[hybrid DFT (HSE06)] akimotoite (MgSiO3) in R-3, +1.5% biaxial strain in the (11-20) plane: mean atomic volume = 8.9 Å³/atom; vs expt.: unstrained MgSiO3 (R-3): volume 8.75 Å³/atom (diffraction)
[DFT-PBEsol] Mo4GaTe4Se4 in F-43m, -1.5% biaxial strain in the (001) plane: mass density = 7.274 g/cc, average nearest-neighbor distance ⟨d_NN⟩ = 2.493 angstrom, shortest Te–X distance (X in the first shell) = 2.526 angstrom, largest Te–ligand distance in the first coordination shell = 2.526 angstrom, strain perpendicular to the (001) plane = 1.440 %
[EAM (force field)] AlPt2Cu5 in C2/m, monoclinic (remark: without LO-TO splitting): highest phonon wavenumber at q = 0 (without LO–TO splitting) = 300 cm^-1
[WC] Ca4Bi2O in I4/mmm, +1.5% uniaxial strain along [100], other dimensions held: theoretical E_g^dir = 1.085 eV
[DFT-PBEsol] Mo3CrAl2C2 in P3m1, trigonal: DOS within ~0.2 eV of E_F = 0.647 states/eV per atom
[HSE12s+SOC] LaPd in P63/mmc, hexagonal: mean atomic volume = 27.2 Å³/atom
[AM05] ZrNi2Sb in P63/mmc, hexagonal: formation energy = -0.63 eV/atom
[rSCAN] Ta2IrAl3 in P63/mmc, hexagonal: theoretical band gap E_g = 0.00 eV
[optB86b-vdW] Ba2Al3GaSe8 in Pm: hole effective mass m_h* harmonically averaged over directions = 0.839 m₀
[SevenNet-l3i5 (machine-learned potential)] La6FeCoSn2 in I4mm (remark: doubtful): mean atomic volume = 31.1 Å³/atom
[PBEsol+DMFT] Co2PtNi in Amm2, -4.5% biaxial strain in the (100) plane: maximum long-time d-shell magnetic moment in the paramagnetic phase = 0.917 Bohr magnetons, maximum equal-time d-shell moment = 1.647 Bohr magnetons, quasiparticle mass enhancement = 2.119
[hybrid DFT (HSE06)] WSi8 in I4/mmm: DOS within ~0.2 eV of E_F = 0.281 states/eV per atom
[HSE06+BSE] Ba2CeSnO6 in Fm-3m, cubic (remark: doubtful): ground-state direct-exciton binding energy = 1.080 eV, optical gap (lowest bright exciton) = 3.803 eV, index of refraction at 589 nm (excitons included) = 2.067
[DFT-PBEsol] Mg2In2O5 in P63/mmc, hexagonal: mean atomic volume = 13.0 Å³/atom
[DFT-PBEsol] Hf4Ag3PdCu4 in Cmmm, orthorhombic: theoretical band gap E_g = 0.00 eV
[DFT-PBEsol] SrRuTeO6 in P312, trigonal: mean atomic volume = 14.1 Å³/atom